Simulation summary

[LDA] 2H-LiNbS2 (#194), 12 GPa: calculated minimum vertical band gap = 1.631 eV
[LDA] cubic ruthenium diselenide, 3 GPa (remark: doubtful: the gap is so narrow that the bands may be crossed or inverted): calculated minimum vertical band gap = 0.537 eV
[LDA] 3C-SiC (F-43m), -2% uniaxial strain along [001]: calculated minimum vertical band gap = 4.532 eV [experimental value: unstrained SiC (3C, F-43m): smallest direct gap = 6.0 eV (298 K)]
[GLLB-SC] rock salt zinc monoxide (#225): calculated minimum vertical band gap = 3.449 eV [experimental value: ZnO (P63mc): band gap = 3.2 eV (300 K)]
[HSE06] ceria (cerium(IV) oxide), under biaxial strain of +1.5% in the (001) plane: calculated minimum vertical band gap = 3.511 eV [experimental value: unstrained CeO2 (cubic fluorite, Fm-3m): smallest direct gap = 3.27 eV (powder, UV-vis absorption)]
[PBE0@PBE] stishovite (silicon(IV) oxide), 7.5 GPa: calculated minimum vertical band gap = 8.676 eV [experimental value: SiO2 (P42/mnm) at ambient pressure: optical gap = 8.75 eV (single crystal, 290 K, optical absorption threshold)]
[PBE+D3] calcium dibromide (CaBr2) (#225): calculated minimum vertical band gap = 3.884 eV
[HSE06@PBE] sphalerite zinc monoselenide, under biaxial strain of +1.5% in the (001) plane: calculated minimum vertical band gap = 2.230 eV [experimental value: unstrained ZnSe (zincblende, F-43m): band gap = 2.7 eV (298 K)]
[GW (G0W0@PBEsol)] lithium zinc phosphide (LiZnP) (#216), under uniaxial strain of -1.5% in the [001] direction, other dimensions fixed: calculated minimum vertical band gap = 2.421 eV
[HSE06@PBE] BeO (P42/mnm): calculated minimum vertical band gap = 9.164 eV [experimental value: BeO (P63mc): band gap = 10.59 eV (ground-state structure, not zinc-blende; at Γ)]
[GLLB-SC] MgGeN2 (R-3m), -1.5% biaxial strain in the (0001) plane: calculated minimum vertical band gap = 4.933 eV [experimental value: MgGeN2 (Pna21): band gap = 4.28 eV (film, optical transmittance)]
[GW (G0W0@PBE)] cubic NaO4Cl: calculated minimum vertical band gap = 7.680 eV
[PBE0] rock salt lead monotelluride (#225), under biaxial strain of +0.75% in the (001) plane: calculated minimum vertical band gap = 1.625 eV [experimental value: unstrained PbTe (rocksalt, Fm-3m): smallest direct gap = 0.32 eV (300 K, direct)]
[HSE06@PBE] In2AlSb3 (#119): calculated minimum vertical band gap = 0.872 eV
[HSE06@PBE] zinc telluride (ZnTe) (#216): calculated minimum vertical band gap = 2.234 eV [experimental value: band gap = 2.26 eV (cubic, 300 K)]
[HSEsol] AlB2N2P (#156): calculated minimum vertical band gap = 2.403 eV
[PBEsol] CuAu-ordered InGaP2 (P-4m2): calculated minimum vertical band gap = 0.906 eV [experimental value: Ga0.5In0.5P (alloy, F-43m): band gap = 1.9 eV (298 K, direct, disordered, lattice-matched to GaAs, spectroscopic ellipsometry)]
[mBJ] antifluorite Na2Se (Fm-3m), at 2 GPa: calculated minimum vertical band gap = 4.547 eV
[PBEsol] antifluorite Li2S (Fm-3m), -3% uniaxial strain along [111], other dimensions held: calculated minimum vertical band gap = 4.268 eV
[HSE06@PBE] CdH2O2 (#164): calculated minimum vertical band gap = 3.733 eV
[rev-vdW-DF2] B2NAs (#115), 6 GPa (remark: doubtful: the gap is so narrow that the bands may be crossed or inverted): calculated minimum vertical band gap = 0.057 eV
[WC] InAlO3 (#160): calculated minimum vertical band gap = 2.438 eV
[HSE06@PBE] InAlN2 (#166): calculated minimum vertical band gap = 3.562 eV [experimental value: Al0.5In0.5N (alloy, wurtzite, P63mc): optical gap = 2.56 eV (film, sputtered on sapphire, degenerate n-type 10^20-10^21 cm-3, Burstein-Moss shifted)]
[GLLB-SC] cubic boron nitride, under biaxial strain of -1% in the (001) plane: calculated minimum vertical band gap = 11.35 eV [experimental value: BN (hexagonal (layered), P63/mmc): smallest direct gap = 6.42 eV (film, 300 K, photocurrent excitation spectroscopy)]